First-principles data

1. SnSi7 (Pm): PET-OMat-S (machine-learned potential) (remark: without LO-TO splitting) top optical phonon 488 cm-1
2. Li3VTe3S (R3m): DFT (PBE) volume 33 Å³/atom
3. Hf3Ge3N8 (R3): DFT (r2SCAN) mean electronic relative permittivity 6.209, long-wavelength refractive index (mean over directions) 2.492
4. Ta5Ti2C6Si (R3m): DFT (PBEsol) density of states within about 0.4 eV of the Fermi level 0.400 states/eV per atom
5. VMoSeTe3 (P-3m1): rev-vdW-DF2 density of states within about 0.4 eV of the Fermi level 0.359 states/eV per atom, spin polarisation near the Fermi level -17.03 %, largest spin moment on one atom 0.794 μB
6. rhombohedral germanium telluride: DFT (r2SCAN) calculated smallest direct gap 0.843 eV
7. Co3PtSi4 (R3), +1% [0001] uniaxial strain: GFN1-xTB (tight binding) volume 13 Å³/atom
8. rock-salt indium monotelluride: MACE-MPA-0 (machine-learned potential) volume 31 Å³/atom; vs measured: volume = 29.22 Å³/atom (diffraction)
9. Zr2MoN3 (P-3m1): WC volume 11 Å³/atom
10. fcc rhodium metal: DFT-LDA density of states at the Fermi level 1.190 states/eV per atom, mean Fermi velocity 6.503 10⁵ m/s, shear modulus (Hill average) 184.0 GPa, Young's modulus (Hill average) 463.2 GPa, elastic constant C11 503.6 GPa, elastic constant C12 227.8 GPa; vs measured: shear modulus = 147 GPa (fcc, 298 K, annealed), Young's modulus = 372 GPa (298 K), C11 = 413 GPa (fcc, 300 K), C12 = 193.5 GPa (single crystal, 300 K)
11. ScAl2N3 (P3m1): r2SCANh calculated band gap 4.1 eV
12. Ti2PdNiSi4 (Pm): DFT (r2SCAN) energy of formation -0.4 eV/atom
13. NbW4MoC6 (P-6m2): DFT (PBEsol) energy of formation -0.2 eV/atom
14. ZnSn2PbO4 (I4mm): DFT (r2SCAN) calculated band gap 1.6 eV
15. MgZn4O5 (P3m1), +2% [1-100] uniaxial strain: DFT (PBEsol) mean transverse strain -0.703 %
16. MoO3 (molybdenum(VI) oxide) (Cmcm), pressurized to 4 GPa: GW (G0W0@PBE) calculated band gap 0.6 eV; vs measured: MoO3 (Pnma) at ambient pressure: band gap = 2.9 eV (direct)